{"compound": "Ta6V2Au", "space_group": "Immm, no. 71", "method": "HSE12s", "mean density of states in a window of roughly ±0.2 eV centred on EF [states/eV per atom]": 0.735}
{"compound": "Pd3Cu3Sn2", "space_group": "Pmmm, no. 47", "system": "keeping the Ni3Cu3Sn2 lattice", "method": "GGA-PBEsol", "mean density of states in a window of roughly ±0.2 eV centred on EF [states/eV per atom]": 0.367, "G_Hill [GPa]": 71.67, "aggregate Young's modulus Y (VRH) [GPa]": 198.7, "ν_VRH": 0.386, "longitudinal sound velocity vl (polycrystalline) [km/s]": 5.691, "polycrystalline shear wave velocity [km/s]": 2.453}
{"compound": "InGaBi2", "space_group": "C2/m", "method": "GGA-PBEsol", "average volume per atom [Å^3/atom]": 27}
{"compound": "Ti3Co2PtSi3", "space_group": "Cm, no. 8", "system": "+2% uniaxial strain parallel to [001]", "method": "r²SCAN", "mean density of states in a window of roughly ±0.2 eV centred on EF [states/eV per atom]": 0.667, "elastic strain energy [meV per atom]": 2.932, "uniaxial stress (tension positive) [GPa]": 3.360}
{"compound": "R-Nb2O5", "space_group": "C2/m", "system": "+2% biaxial strain in the (010) plane", "method": "MACE-MPA-0+D3(BJ) (machine-learned potential)", "elastic strain energy [meV per atom]": 7.747, "avg. in-plane stress (+ = tension) [GPa]": 4.075}
{"compound": "CoPtNi3Al3", "space_group": "P4mm, no. 99", "method": "HSE", "calculated Eg [eV]": 0.0}
{"compound": "ordered TiTaS0.5Se3.5", "space_group": "P3m1, no. 156", "system": "keeping the Hf2Ta2SSe7 lattice", "method": "r2SCAN+D3(BJ)", "average nearest-neighbor distance ⟨dNN⟩ [angstrom]": 2.573, "average Ti-site bond length (6 nearest neighbors) [angstrom]": 2.565}
{"compound": "NiLi6", "space_group": "R-3m, no. 166", "method": "PET-OMat-S (machine-learned potential)", "average volume per atom [Å^3/atom]": 16}
{"compound": "PdPbS4", "space_group": "P2/m, no. 10", "system": "keeping the PdSnS4 lattice", "method": "LDA", "remark": "doubtful: it relaxed to a cell whose proportions differ from the given one's by over 8%", "mean density of states in a window of roughly ±0.2 eV centred on EF [states/eV per atom]": 0.304}
{"compound": "C14H12O8S4", "space_group": "P-1, no. 2", "system": "-1% uniaxial strain parallel to [001]", "method": "rVV10", "average volume per atom [Å^3/atom]": 11, "experiment": "unstrained C14H12O8S4 (P-1): volume = 11.43 Å³/atom (100 K, diffraction)"}
{"compound": "Zr8Co2N", "space_group": "C2/m, no. 12", "method": "r²SCAN", "cell parameter a [angstrom]": 16.03, "length of lattice vector b [angstrom]": 3.294, "unit-cell parameter c [angstrom]": 7.910, "density ρ [g cm⁻³]": 6.887, "average nearest-neighbor distance ⟨dNN⟩ [angstrom]": 2.447, "conventional-cell β [degrees]": 95.73}
{"compound": "Y2Cr2C3", "space_group": "C2/m, no. 12", "method": "GGA-PBEsol", "Debye temperature (elastic) [K]": 496.5}
{"compound": "CoSi2", "space_group": "Pnnm, no. 58", "method": "r²SCAN", "mean density of states in a window of roughly ±0.4 eV centred on EF [states/eV per atom]": 0.376}
{"compound": "HfMnCoRh", "space_group": "F-43m", "system": "-0.5% uniaxial strain along [001]", "method": "PBEsol+DMFT", "largest paramagnetic-state d-shell local moment at long times [μB]": 3.847, "max. instantaneous d moment [μB]": 3.960}
{"compound": "BaLuCuS2Te", "space_group": "Cmcm, no. 63", "method": "PET-OMAD-S (machine-learned potential)", "average volume per atom [Å^3/atom]": 26}
{"compound": "ordered Ba0.5Sr0.5Tl2Se2", "space_group": "P2/m, no. 10", "method": "MACE-MPA-0 (machine-learned potential)", "remark": "doubtful: it includes the strain energy of another functional's geometry", "E_f [eV per atom]": -1.0}